AlInP2 (space group No. 122), structure relaxed at the r²SCAN level by an optimally tuned hybrid with spin-orbit coupling → computed bandgap 2.50 eV; vs observed: Al0.5In0.5P (alloy, F-43m): smallest direct gap 2.69 eV (film, 5 K)
chalcopyrite copper gallium diselenide by BLYP → mean atomic volume 24.2 Å³/atom; vs observed: volume 21.76 Å³/atom (293 K, diffraction)
bromargyrite (silver bromide) by SCAN → formation energy per atom -0.40 eV/atom; vs observed: formation enthalpy -100.4 kJ/mol, or -0.5203 eV/atom (298.15 K)
full-Heusler GaVMn2 by revPBE+D3 → formation energy per atom -0.29 eV/atom
Pb2RbBr5 (space group No. 140) by DFT-PBE → formation energy per atom -1.15 eV/atom
kagome metal Bi5Ti3Cs by MS2 → K_0 26 GPa
PrAlO3 (space group R-3c) by r²SCANh (remark: 4f levels left out) → computed lowest direct bandgap 5.36 eV
tin niobate (space group No. 15), structure relaxed at the r²SCAN level by G0W0 and the Bethe-Salpeter equation, for the lowest exciton, which may be dark or indirect (remark: estimated for the indirect exciton, with the direct one at 2.93 eV) → computed optical band gap energy 2.80 eV; vs observed: optical gap 2.33 eV (roughly, with about 2.45 eV in most powders from a flux, at an unstated temperature, by diffuse reflectance)
NaSi3BO8 (space group P-1) by optB86b-vdW → formation energy per atom -2.75 eV/atom
Pr2Te4O11 (space group C2/c) by r²SCAN+D4 → formation energy per atom -1.99 eV/atom
stibiocolumbite (NbSbO4) by PBE0 → static ε_r 78.3
orthorhombic Fe2CuS3 by OFR2 → unit-cell parameter a 6.182 Å, lattice constant b 10.845 Å, c-axis lattice parameter 6.294 Å; vs observed: a = 6.231, b = 11.117, c = 6.467 Å (single crystal, 293 K, single-crystal X-ray diffraction, on the paper's own axes)
MnWO4 (space group P2/c) by DFT (LDA) → static ε_r 25.8; vs observed: static permittivity 19.3 (298 K, eps11 component, 5-500 kHz)
silver tungstate (space group No. 34) by DFT-PBE → computed bandgap 1.68 eV; vs observed: optical gap 3.22 eV (at an unstated temperature, on a commercial sample)
antifluorite Mg2Ge (space group Fm-3m) by DFT-r2SCAN → computed bandgap 0.45 eV; vs observed: band gap 0.55 eV (polycrystal, thermal gap, extrapolated to 0 K)
rutile-type manganese(II) fluoride by PBE+D3 (remark: D3 may have made this false) → static ε_r 9.3
BaTe4O9 (space group No. 15) by B3LYP → mean atomic volume 18.6 Å³/atom; vs observed: volume 16.88 Å³/atom (293 K, diffraction)
lanthanum calcium oxyborate (space group No. 8) by PBE0 → computed bandgap 6.75 eV
ammonium dihydrogen arsenate (space group No. 122) by DFT-PBE → computed bandgap 4.24 eV
ordered chalcopyrite zinc tin phosphide, structure relaxed at the r²SCAN level by r²SCAN with independent particles and HSE06's gap → ε_∞ 9.88; vs observed: electronic permittivity 8.08 (chalcopyrite, 300 K)
nickel phosphorus trisulfide (space group No. 12) by DFT-PBE → m_spin(Ni) 1.15 μ_B; vs observed: ordered moment 1.05 μB (monoclinic layered honeycomb, for Ni, quoted from earlier experiment)
SnVRh2 (space group No. 139) by PBE+D3 → mean atomic volume 14.9 Å³/atom; vs observed: volume 15.04 Å³/atom (diffraction)
fluorite CdF2 (space group Fm-3m) by r²SCAN+D4 → static ε_r 7.7; vs observed: static permittivity 8.33 (300 K, 100 kHz to 10 MHz)
rhombohedral cesium germanium chloride (space group No. 160) by vdW-DF3-opt2 → mean atomic volume 30.5 Å³/atom